Crystal; Space group; Case; Functional; Remark; Result; experiment
thiospinel CuV2S4; -; -; PBE+D3; in its own antiferromagnetic order; net spin moment 0.00 μB per atom; -
L12 CoPt3; -; -; LAK; -; formation energy per atom -0.17 eV per atom; -
fluorite-type barium fluoride; -; -; PBE; -; a 6.247 Å; a = 6.2 Å (cubic, 300 K)
In1 Rb1 S2; C2/c; -; vdW-DF-cx; -; formation energy per atom -1.00 eV per atom; -
L12 FePt3; Pm-3m; -; r2SCAN; -; formation energy per atom -0.30 eV per atom; formation enthalpy -82.6 kJ/mol, or -0.214 eV per atom (give or take 0.024)
TbN; Fm-3m; -; SCAN; -; "G (polycrystalline average) 130 GPa; isotropic Young's modulus 313 GPa; polycrystalline Poisson's ratio ν 0.207; elastic stiffness coefficient c11 356 GPa; elastic stiffness coefficient c12 88.7 GPa; elastic stiffness coefficient c13 88.7 GPa"; -
YLF (lithium yttrium fluoride); -; -; MS2; without LO-TO splitting; highest optical phonon frequency at Γ 466 cm^-1; highest zone-centre phonon 447 cm⁻¹ (Raman)
Ce1 Rh3; Pm-3m; -; r2SCAN; -; E_coh 5.73 eV per atom; -
zirconium triiodide (ZrI3); Pmmn; -; RPBE; it relaxed far from the starting structure; volume 61.1 Å3/atom; ZrI3 (P63/mcm): volume 37.78 Å³/atom (diffraction)
tetragonal CsAuBr3 perovskite; -; geometry optimized at the r²SCAN+rVV10 level; r2SCANh; -; calculated band-gap energy 0.75 eV; band gap 1.6 eV (optical measurement)
Ge2 Mn1 Na2 Se6; I4/mcm; -; r2SCANh; in its own antiferromagnetic order; net spin moment 0.00 μB per atom; -
CsBi4Te6; C2/m; -; vdW-DF-cx; -; formation energy per atom -0.36 eV per atom; -
hexagonal tungsten carbide; -; -; PBE; -; formation energy per atom -0.14 eV per atom; formation enthalpy -40.16 kJ/mol (powder, 298.15 K, combustion calorimetry)
Nd1 Pt2; Fd-3m; -; vdW-DF-cx; -; a 7.710 Å; a = 7.694 Å (C15 Cu2Mg type)
alpha-dysprosium; -; -; vdW-DF-cx; 4f moments left out; spin contribution to the Dy magnetic moment 0.00 μB; ordered moment 9.5 μB (for Dy, same in ferromagnetic and helical states, neutron diffraction)
Ge3 Na1 P3; Pmc2_1; -; LAK; -; volume 23.4 Å3/atom; volume 22.51 Å³/atom (93 K, diffraction)